Computed values

compound  symmetry  theory  volume [A^3/atom]  experimental value
cubic Ca6SnGeO2  Fm-3m, No. 225  PBE  22  -
PdCuSn2  R3  PBEsol  19  -
trigonal AlGaAs2  P3m1, No. 156  PBEsol  23  -
Ni2Pt6GeSi3  Pm  PBE  15  -
orthorhombic GaAl2P2As  Imm2, No. 44  r2SCAN+D3(BJ)  21  -
NiAs-type PtSb  -  PET-OMAD-S (machine-learned potential)  21  volume = 20.10 Å³/atom (diffraction)
rhombohedral GeSb2Se4  R3m, No. 160  rev-vdW-DF2  26  -
tetragonal ZrO2  P42/nmc, No. 137  PBEsol  11  volume = 11.16 Å³/atom (diffraction)